First-principles data

crystal; space group; system; theory; remark; theoretical bandgap [eV]; expt.
SnZn2Te3; P3m1; at 2 GPa; PBEsol; -; 0.3; -
W2CuAl5; P4/mmm; +1.6% uniaxial strain along [100]; PBEsol; -; 0.0; -
thiospinel magnesium thiochromite; -; at 5 GPa; vdW-DF-cx; -; 0.7; -
Bi2Se3 (bismuth triselenide); Pnma; -; r2SCAN+rVV10; -; 1.1; Bi2Se3 (tetradymite, R-3m): band gap = 0.27 eV (298 K)
rhombohedral aluminum trifluoride; -; +1.5% shear strain between [1-100] and [11-20]; HSE06@PBE; -; 10.2; unstrained AlF3 (R-3c): band gap = 11.0 eV (approximate value)
LiAgF2; R-3m; -; r²SCAN; -; 2.2; -
NbTi3Si2Ge2; Pmm2; +1.6% biaxial strain in the (001) plane, other dimensions held; PBEsol; -; 0.0; -
HfZrSi2O8; Amm2; at 6 GPa; PBE+D3(BJ); -; 2.5; -
Ge3Si5; Amm2; -0.8% uniaxial strain along [010]; r²SCAN; -; 0.6; -
Ge2BiSb3Te8; Cm; at 2 GPa; rev-vdW-DF2; -; 0.0; -
tausonite (strontium titanium oxide); -; -; r²SCAN; -; 2.3; band gap = 3.2 eV (cubic perovskite)
PbCdSeTe; R3m; -0.8% uniaxial strain along [0001]; PBEsol; -; 0.0; -
K2SbNbO6; P4/mmm; -; HSE06@PBE; -; 2.2; -
Bi5SbS9; -; 2D form, +1% biaxial strain in its plane; PBEsol; -; 0.7; -
KF; Fm-3m; +2.4% biaxial strain in the (001) plane, other dimensions held; LDA; -; 6.1; unstrained KF (rock-salt, Fm-3m): band gap = 11.0 eV (approximate)
rhombohedral AgBiSe2; R-3m; -; HSE06@PBE; -; 0.7; AgBiSe2 (P-3m1): band gap = 0.6 eV (at an unstated temperature)
MnPd2As; Fm-3m; -; PBEsol; -; 0.0; -
CdZnO2; P4/mmm; -; RPBE; -; 0.0; -
HfO2 (hafnium dioxide); Pa-3; -; GW (G0W0 from PBE); -; 5.4; HfO2 (monoclinic, P21/c): band gap = 5.8 eV
Al3B4N7; Cm; at 2 GPa; rVV10; -; 2.9; -
TaN; P-62m; -1% biaxial strain in the (0001) plane; revTPSS; -; 0.0; unstrained TaN (ε, hexagonal, P-62m): band gap = 0 eV (a metal, no gap)
InBP2; P-4m2; -; AM05; doubtful: the gap is so narrow that the bands may be crossed or inverted; 0.1; -
Ga3Te2Se; -; sheet, +3% biaxial strain in its plane; PBE0@PBE; -; 2.5; -
CdZnS2; R3m; -; HSE06@PBE; -; 2.2; -